Simulation summary

With TM, we obtain for Ta2Nb2AsP7 (space group P1) (remark: doubtful: it includes the strain energy of another functional's geometry) a ΔH_mix relative to TaNbAs4 (Cm) and TaNbP4 (Cm) of 7.479 meV atom⁻¹. With DFT-r2SCAN, we obtain for a cobalt dopant on a magnesium site (CoMg) in Mg3N2 (magnesium nitride) (space group No. 206) (1/24 substitution) a substitution energy of 2.33 eV. With BEEF-vdW, we obtain for CaNi2RuO6 (space group R3) (remark: doubtful) a near-Fermi-level density of states (DOS, window half-width ≈ 0.4 eV) of 0.515 states/eV per atom, a spin polarization P close to the Fermi level of 33.60 % and a largest on-site spin moment of 1.564 Bohr magnetons. With BEEF-vdW, we obtain for a (100)-oriented surface of CoPdSi (cobalt palladium silicide) (space group No. 129) (thickness t = 10.5 Å) (remark: doubtful: it includes the strain energy of another functional's geometry) a γ_surf of 1.96 J/m2. Calculations on Cs2AgCuCl6 (cesium silver copper chloride) (space group No. 139) with DFT-PBEsol yield a ΔHf of -1.19 eV atom⁻¹. Calculations on Hf2NbCN2 (space group No. 107) with PBEsol+DMFT yield a largest persistent d-electron local moment in the paramagnet of 0.123 Bohr magnetons, an instantaneous d-shell moment (maximum over sites) of 1.619 Bohr magnetons and a quasiparticle mass enhancement 1/Z of 1.070. Calculations on hexagonal C40 TiSi2 with DFT (LDA) yield a ΔHf of -0.65 eV atom⁻¹. Experiment gives TiSi2 (Fddd) a formation enthalpy of -171 kJ/mol (solute-solvent drop calorimetry). Calculations on the (10-10) surface of CoSn8 (space group P-62m) (13.9 Å film) with DFT-r2SCAN yield a near-Fermi-level density of states (DOS, window half-width ≈ 0.2 eV) of 0.547 states/eV per atom.